Calculated properties

Al3Ni2Ti in P-3m1, on the lattice of CoNi2Al3
functional: r²SCAN
near-Fermi-level density of states (DOS, window half-width ≈ 0.2 eV): 0.465 states/eV per atom
directionally averaged bare plasma frequency: 4.675 eV
ħω_p,ab: 4.323 eV
Drude plasma energy ħω_p along the c axis: 5.309 eV
direction-averaged ρλ: 10.72 10⁻¹⁶ Ω m²
ρλ figure of merit for basal-plane transport: 12.22 10⁻¹⁶ Ω m²

AuSn2Sb in R-3m
functional: r²SCAN
near-Fermi-level density of states (DOS, window half-width ≈ 0.2 eV): 0.419 states/eV per atom
average Fermi velocity: 9.936 10⁵ m/s

In3Ru2Sc3 in P-62m
functional: HSE
near-Fermi-level density of states (DOS, window half-width ≈ 0.2 eV): 0.582 states/eV per atom

ZnPt3CaSr in R3m
functional: HSE
near-Fermi-level density of states (DOS, window half-width ≈ 0.2 eV): 0.243 states/eV per atom
G_Hill: 47.30 GPa
Young's modulus (Voigt–Reuss–Hill average): 123.8 GPa
C11: 195.4 GPa
C12: 67.63 GPa
C13: 65.40 GPa

Al2CuCo in P4/mmm
functional: GGA-PBEsol
near-Fermi-level density of states (DOS, window half-width ≈ 0.2 eV): 0.526 states/eV per atom
average Fermi velocity: 4.458 10⁵ m/s
electron spin polarization in an energy window around EF: -9.89 %
G_Hill: 71.08 GPa
Young's modulus (Voigt–Reuss–Hill average): 186.0 GPa
C11: 294.3 GPa

Ni2In-type CoMnGe, +2.4% biaxial strain in the (10-10) plane
functional: AM05
near-Fermi-level density of states (DOS, window half-width ≈ 0.2 eV): 0.884 states/eV per atom
electron spin polarization in an energy window around EF: -30.57 %
largest atomic spin magnetic moment: 3.072 μB
experiment: CoMnGe (hexagonal Ni2In-type, P63/mmc): ordered moment = 2.4 μB (for Mn, NMR)

Mo4C3 in R3m
functional: BEEF-vdW
near-Fermi-level density of states (DOS, window half-width ≈ 0.2 eV): 0.546 states/eV per atom

Al7Cu in P4/mmm, on the lattice of AgAl7
functional: BEEF-vdW
remark: doubtful
near-Fermi-level density of states (DOS, window half-width ≈ 0.2 eV): 0.378 states/eV per atom

ZnAuTi4 in P4/mmm
functional: r²SCAN
near-Fermi-level density of states (DOS, window half-width ≈ 0.2 eV): 0.614 states/eV per atom
directionally averaged bare plasma frequency: 3.204 eV
ħω_p,ab: 3.358 eV
Drude plasma energy ħω_p along the c axis: 2.871 eV
direction-averaged ρλ: 16.19 10⁻¹⁶ Ω m²
ρλ figure of merit for basal-plane transport: 14.96 10⁻¹⁶ Ω m²

Pd3Co in P4/mmm, +2% biaxial strain in the (001) plane, other dimensions held
functional: HSE
near-Fermi-level density of states (DOS, window half-width ≈ 0.2 eV): 0.327 states/eV per atom
electron spin polarization in an energy window around EF: -34.90 %
largest atomic spin magnetic moment: 2.542 μB
average in-plane stress (σxx + σyy)/2 (tensile > 0): 5.829 GPa
experiment: unstrained Pd3Co (phase not stated): ordered moment = 2 μB (for Co, neutron diffraction)

Ge3S2Se4 in P-3m1
functional: vdW-DF2
near-Fermi-level density of states (DOS, window half-width ≈ 0.2 eV): 0.429 states/eV per atom

Al3Rh2Mn in P4/mmm
functional: HSE
near-Fermi-level density of states (DOS, window half-width ≈ 0.2 eV): 0.218 states/eV per atom
electron spin polarization in an energy window around EF: -29.10 %
largest atomic spin magnetic moment: 3.672 μB